First-principles data

TiAg (Pm-3m, no. 221) by r2SCAN -> mean atomic volume 17.4 Å^3/atom [measured: TiAg (P4/mmm): volume = 17.17 Å³/atom (diffraction)]
MgNiCr4O8 (F-43m, no. 216), under biaxial strain of +3.6% in the (111) plane, other dimensions fixed by PET-OMat-S (machine-learned potential) -> E_strain 31.84 meV/atom, mean biaxial stress (tension positive) 11.95 GPa